First-principles data

We ran DFT-PBEsol on tetragonal Al$_2$Te$_5$ (I4/m) and found that its ⟨ε$_∞$⟩ is 14.14 and its direction-averaged n(0) is 3.760.
We ran DFT-PBEsol on rhombohedral InScAl$_3$N$_5$ (R3m) (under uniaxial strain of -2.4% in the [0001] direction) and found that its static relative permittivity is 10.5.
When trigonal AlAsGeSe (P3m1) is calculated with MACE-MPA-0+D3(BJ) (machine-learned potential), the Hill shear modulus is 19.04 GPa, the polycrystalline Young's modulus (Hill) is 47.89 GPa, the elastic constant C$_{11}$ is 98.64 GPa, the elastic constant C$_{12}$ is 30.82 GPa, the elastic constant C$_{13}$ is 10.11 GPa and the elastic constant C$_{33}$ is 37.54 GPa.
We ran TM on tetragonal HfAsSb (P4/nmm) and found that its formation energy is -0.51 eV atom⁻¹.
We ran HISS on rhombohedral Sn$_3$TeSe$_8$ (R$\bar{3}$m) (strained +1.5% in shear between [11$\bar{2}$0] and [0001]) (remark: doubtful) and found that its calculated smallest valence-to-conduction band gap at the same k-point is 1.380 eV.
We ran hybrid DFT (HSE06) on monoclinic LiAg$_2$NbSe$_2$S$_2$ (P2) and found that its mass per unit volume is 3.801 g/cc, its average nearest-neighbor distance is 2.418 Å, its unit-cell parameter a is 6.112 Å, its b-axis length is 6.114 Å, its length of lattice vector c is 6.292 Å and its conventional-cell β is 92.70 deg.
When alpha-MoB (biaxial ε$_∥$ = +0.8%, (100) plane) is calculated with MACE-MPA-0 (machine-learned potential), the volume per atom is 10.5 Å³/atom. Experimentally, unstrained MoB (I41/amd) has a volume of 10.23 Å³/atom (diffraction).
When tetragonal VW$_3$ (I4/mmm) is calculated with hybrid DFT (HSE06), the volume per atom is 15.1 Å³/atom.
We ran DFT-PBEsol on hcp Ca and found that its Θ$_D$ (elastic) is 232.1 K. As measured, Ca (phase not stated) has a Debye temperature of 226 K (22 to 62 K, calorimetric, Debye fit to specific heat over the temperature range).
When VNbCN (I41md) is calculated with optB88-vdW (remark: doubtful: it includes the strain energy of another functional's geometry), the formation energy is -0.86 eV atom⁻¹.
We ran DFT (r2SCAN) on monoclinic Cd$_4$MgHgSe$_5$Te (Cm) and found that its volume per atom is 29.6 Å³/atom.
We ran HSEsol+SOC on hexagonal HfTiNS (P6$_3$mc) and found that its volume per atom is 12.9 Å³/atom.
When tetragonal BaAg$_2$Si$_2$ (I4/mmm) is calculated with HISS, the volume per atom is 21.8 Å³/atom.
When rhombohedral Al$_7$P$_3$As$_2$Sb$_2$ (R3m) is calculated with DFT-PBEsol (remark: doubtful), the c-axis κ$_{lat}$ at room temperature is 10.94 W/mK.
When 2H-SnS2 (P-3m1) is calculated with r2SCAN+D3(BJ), the wavenumber of the lowest-lying optical phonon at the Brillouin zone centre (negative if imaginary) is 209.4 1/cm, the isotropic average of the lattice thermal conductivity tensor at room temperature is 11.67 W/mK, the lattice thermal conductivity perpendicular to the c axis at room temperature is 16.39 W/mK and the mean phonon thermal conductivity κ$_{ph}$ at room temperature, excluding phonon-isotope scattering is 11.93 W/mK. When SnS2 (P-3m1) is measured, the thermal conductivity is 3.45 W/(m K) (nanostructure, 16 nm, in the basal plane, 295 K, microfabricated thermoelectric measurement platform).
When tetragonal ZrTiPd (P4/nmm) is calculated with DFT (r2SCAN), the calculated VBM–CBM gap is 0.00 eV.
We ran DFT-PBEsol on rhombohedral In$_2$Al$_2$AsSb$_3$ (R3m) and found that its formation energy is -0.11 eV atom⁻¹.
We ran DFT (LDA) on Sn2P2Te5 (P-3m1) and found that its Hill shear modulus is 32.05 GPa, its polycrystalline Young's modulus (Hill) is 79.26 GPa, its elastic constant C$_{11}$ is 101.6 GPa, its elastic constant C$_{12}$ is 26.12 GPa, its elastic constant C$_{13}$ is 36.53 GPa and its elastic constant C$_{33}$ is 59.35 GPa.
When orthorhombic SnGe$_4$Si (Imm2) (P = 1.5 GPa) is calculated with hybrid DFT (HSE06), the calculated VBM–CBM gap is 0.61 eV.
We ran EAM (force field) on Ti3Pt (Pm-3n) and found that its volume per atom is 17.2 Å³/atom. As measured, Ti3Pt (Pm-3n) has a volume of 15.91 Å³/atom (diffraction).
When rhombohedral RbN$_3$ (R$\bar{3}$m) is calculated with DFT-PBEsol, the bulk modulus B$_0$ is 16 GPa. As measured, RbN3 (I4/mcm) has a bulk modulus of 24 GPa.
When rhombohedral ScSbFe$_2$O$_6$ (R3) is calculated with PBEsol+SOC (remark: not the ground state), the magnetic moment is 0.80 μB per atom.
We ran rVV10 on trigonal TaSnSSe$_3$ (P3m1) (strained +3% in shear between [11$\bar{2}$0] and [1$\bar{1}$00]) and found that its DOS within ~0.2 eV of E$_F$ is 0.418 states/eV per atom, its energy relative to the unstrained structure is 2.865 meV atom⁻¹ and its shearing stress is 1.243 GPa.
We ran PET-OMat-S (machine-learned potential) on orthorhombic MnPd$_5$ (Cmmm) and found that its Hill shear modulus is 50.63 GPa, its polycrystalline Young's modulus (Hill) is 136.3 GPa, its Poisson's ratio (Hill) is 0.346, its longitudinal acoustic velocity (polycrystalline average) is 4.475 km s⁻¹, its shear sound speed (polycrystalline) is 2.173 km s⁻¹ and its Θ$_D$ (elastic) is 293.8 K.
We ran BEEF-vdW on orthorhombic CaZn$_5$O$_6$ (C222) (remark: doubtful: it includes the strain energy of another functional's geometry) and found that its formation energy is -1.69 eV atom⁻¹.
When monoclinic ZnInAlSe$_2$S$_2$ (C2) is calculated with r2SCAN+rVV10, the formation energy is -0.96 eV atom⁻¹.
We ran hybrid DFT (HSE06) on Sr2Cu3Al (Cm) (remark: doubtful: this method may have relaxed the cell to another structure than the given one) and found that its DOS within ~0.2 eV of E$_F$ is 0.479 states/eV per atom.
When CaZn4 (I4/mmm) is calculated with DFT (r2SCAN), the DOS within ~0.2 eV of E$_F$ is 0.466 states/eV per atom, the Drude plasma energy ħω_p averaged over directions is 7.442 eV, the basal-plane Drude plasma energy ħω_p is 7.606 eV, the ω$_p$ ∥ c is 7.102 eV, the ρ$_{0λ}$ averaged over transport directions is 8.557 10⁻¹⁶ Ω m² and the in-plane ρλ product is 7.872 10⁻¹⁶ Ω m².
When rhombohedral SrNiCuZn (R3m) is calculated with rVV10, the volume per atom is 20.5 Å³/atom.
We ran DFT (LDA) on tetragonal RuPt (P4/mmm) (using the CoPt cell parameters) (remark: without LO-TO splitting) and found that its ω$_{max}$(Γ) is 288 1/cm.
We ran hybrid DFT (HSE06) on hexagonal TaC$_2$ (P6/mmm) and found that its volume per atom is 9.0 Å³/atom.
We ran hybrid DFT (HSE06) on monoclinic Mo$_2$TiSe$_6$ (C2/m) (remark: doubtful) and found that its DOS within ~0.2 eV of E$_F$ is 0.159 states/eV per atom.